Computed values

| Formula | Space group | Case | Functional | Atomic volume [Å³ per atom] | experimental value |
|---|---|---|---|---|---|
| ordered Cd₀.₅Hg₀.₅S₀.₂₅Te₀.₇₅ | Pm, No. 6 | (100)-plane biaxial strain: -1.2% | Stillinger-Weber (force field) | 31.0 | - |
| In₂O₃ | P3̄m1, No. 164 | - | PBEsol | 12.4 | In2O3 (R-3c): volume 12.61 Å³/atom (diffraction) |
| La3Si2 | P4/mbm | at 1 GPa | SevenNet-l3i5 (machine-learned potential) | 27.5 | - |
| L10 CoPt | P4/mmm, No. 123 | - | PBEsol | 12.9 | volume 13.34 Å³/atom (diffraction) |
| fluorite-type SiO₂ | Fm3̄m, No. 225 | - | non-SCC DFTB (tight binding) | 7.5 | SiO2 (P3221): volume 12.56 Å³/atom (diffraction) |
| Fe2Co7Ni | P3m1 | +4.5% biaxial strain in the (0001) plane | SevenNet-l3i5 (machine-learned potential) | 11.1 | - |
| CoCu₅Sn₆ | P3̄m1, No. 164 | +1% strain applied along the [11̄00] axis | PBEsol | 18.0 | - |
| Sn₄C₃Ge | P3m1, No. 156 | (112̄0)-plane biaxial strain: -2.4% | LDA | 17.2 | - |
| Hf₂CN | R3̄m, No. 166 | - | MS2 | 11.8 | - |
| ordered Ca₀.₅Ba₀.₅SnO₃ | P4/mmm, No. 123 | - | r2SCAN | 13.6 | - |
| NbMoN2 | Pmm2 | - | revTPSS | 10.5 | - |
| zinc blende BP | F4̄3m, No. 216 | (001)-plane biaxial strain: +2.25% | PBEsol | 12.2 | unstrained BP (F-43m): volume 11.77 Å³/atom (diffraction) |
| ordered Mg₀.₅Cd₀.₅Se₀.₇₅Te₀.₂₅ | Cm, No. 8 | (001)-plane biaxial strain: +2.4% | PBE+D3(BJ) | 29.0 | - |
| cubic CaTiO₃ | Pm3̄m, No. 221 | - | PBE | 11.7 | CaTiO3 (Pnma): volume 11.18 Å³/atom (298 K, diffraction) |
| ordered Hf₀.₅Ti₀.₅Si₂ | Amm2, No. 38 | - | PBEsol | 15.0 | - |
| RbCuAlN₂ | P4̄m2, No. 115 | - | PBE | 17.2 | - |